Ti2LaSbO6 (space group Cm, #8) by DFT-PBEsol → volume 12.3 Å³/atom
CoTa2O6 (space group P42/mnm) by DFT-PBEsol → volume 11.3 Å³/atom [measured: volume = 11.43 Å³/atom (diffraction)]
In6SbAs5 (space group P3m1, #156) by DFT-r2SCAN → volume 29.6 Å³/atom
SnTiSr2O6 (space group Fm-3m, #225), at 3 GPa by DFT-PBE → volume 12.8 Å³/atom
InMn5O7 (space group P63/mmc, #194) by PBE+U → volume 13.4 Å³/atom
Ni2CoMn (space group Pmmm, #47), -1.5% uniaxial strain along [001] by MEAM (force field) → volume 11.3 Å³/atom
TiMg4N4 (space group P-43m, #215) by PET-OMAD-S (machine-learned potential) → volume 12.4 Å³/atom
Li3Au (space group Pm-3m, #221) by DFT-r2SCAN → volume 15.4 Å³/atom [measured: Li3Au (Fm-3m): volume = 15.64 Å³/atom (diffraction)]
PbSiGe2 (space group Pmm2, #25), -1.6% uniaxial strain along [100] by DFT-PBEsol → volume 25.8 Å³/atom
NiFeB2 (space group I-4m2, #119) by DFT-PBEsol → volume 7.8 Å³/atom
PtCo2RuSi8 (space group R3m, #160), -3% biaxial strain in the (0001) plane by SevenNet-0 (machine-learned potential) → volume 13.9 Å³/atom
YLuTa2O8 (space group C2), +3% uniaxial strain along [010] by DFT-PBEsol → volume 12.1 Å³/atom
RuOsAs4 (space group P2/m, #10) by PET-MAD-S 1.6 (machine-learned potential) → volume 17.1 Å³/atom
Zn2EuNa (space group P4/mmm, #123) by DFT-PBE (remark: not the ground state) → volume 25.1 Å³/atom
chalcopyrite cadmium tin arsenide by DFT-PBEsol → volume 28.0 Å³/atom
SnCa6GeO2 (space group P4/mmm, #123), +1.2% biaxial strain in the (001) plane by DFT (LDA) → volume 21.0 Å³/atom
CrWGe2Si2 (space group Amm2, #38), -1% biaxial strain in the (100) plane by DFT-r2SCAN → volume 13.3 Å³/atom
ordered W0.2Mo0.8 (space group Fmmm, #69), -1% biaxial strain in the (001) plane by MACE-MPA-0 (machine-learned potential) → volume 15.6 Å³/atom
TaVN2 (space group P3m1) by DFT-PBEsol → volume 11.6 Å³/atom
CsAlO2 (cesium aluminate) (space group Fd-3m, #227) by DFT-r2SCAN → volume 16.8 Å³/atom [measured: volume = 16.60 Å³/atom (diffraction)]
B1 scandium nitride by SevenNet-l3i5 (machine-learned potential) → volume 11.5 Å³/atom [measured: volume = 10.94 Å³/atom (diffraction)]
Na2PbO2 (sodium plumbite) (space group C2/c, #15) by DFT-r2SCAN → volume 19.1 Å³/atom
ordered Si0.5Sn0.5 (space group Pm, #6) by DFT-PBEsol → volume 26.7 Å³/atom
α-lithium aluminate (space group R-3m, #166), at 3 GPa by rigid-ion Morse (force field) → volume 7.8 Å³/atom [measured: LiAlO2 (P41212) at ambient pressure: volume = 10.52 Å³/atom (diffraction)]